Computed values

MACE-MPA-0 (machine-learned potential) run on ordered Zr0.25Ti0.75Si (No. 8), uniaxial [100] strain of +2% finished: minimum optical phonon frequency ω_min at the Γ point (imaginary modes negative) = 128.5 cm-1
DFT (PBEsol) run on ordered Hg0.25Zn0.75Se (No. 156) finished: minimum optical phonon frequency ω_min at the Γ point (imaginary modes negative) = 24.36 cm-1, average lattice thermal conductivity at 300 K = 2.322 W/mK, phonon thermal conductivity κ_ph in the plane normal to c at 300 K = 2.890 W/mK, isotropic average of the lattice thermal conductivity tensor at 300 K in the absence of isotopic disorder = 2.386 W/mK
PET-OMat-S (machine-learned potential) run on Cu2NiGeS4 (I-4) finished: minimum optical phonon frequency ω_min at the Γ point (imaginary modes negative) = 80.98 cm-1
rev-vdW-DF2 run on AsH (No. 40) (remark: doubtful: it relaxed to a cell whose proportions differ from the given one's by over 8%) finished: minimum optical phonon frequency ω_min at the Γ point (imaginary modes negative) = 55.94 cm-1
HSE06 hybrid DFT run on Ca2H2BrI (P4mm) finished: minimum optical phonon frequency ω_min at the Γ point (imaginary modes negative) = 58.82 cm-1
SevenNet-0 (machine-learned potential) run on V3Rh2Pt (No. 123) finished: minimum optical phonon frequency ω_min at the Γ point (imaginary modes negative) = 63.61 cm-1
HISS run on VCuAl2 (No. 123) finished: minimum optical phonon frequency ω_min at the Γ point (imaginary modes negative) = 190.9 cm-1
DFT (PBEsol) run on Sr4Ti3O10 (No. 139), (110) plane strained biaxially by +0.8% finished: minimum optical phonon frequency ω_min at the Γ point (imaginary modes negative) = -35.39 cm-1, ε_∞ (isotropic average) = 5.666, long-wavelength index of refraction (isotropic average) = 2.380; vs expt.: unstrained Sr4Ti3O10 (I4/mmm): electronic permittivity = 4.7 (powder, infrared reflectivity fit)
DFT (PBEsol) run on half-Heusler TiPdGe, (110) plane strained biaxially by -0.75% finished: minimum optical phonon frequency ω_min at the Γ point (imaginary modes negative) = 209.1 cm-1
r2SCAN meta-GGA run on TiCr2 (Fd-3m), -0.5% uniaxial strain along [111] finished: minimum optical phonon frequency ω_min at the Γ point (imaginary modes negative) = 236.8 cm-1
r2SCAN meta-GGA run on AgAlSe2 (P3m1) finished: minimum optical phonon frequency ω_min at the Γ point (imaginary modes negative) = 42.12 cm-1
HSEsol run on In2Se (No. 164), (11-20) plane strained biaxially by -0.5% finished: minimum optical phonon frequency ω_min at the Γ point (imaginary modes negative) = 86.00 cm-1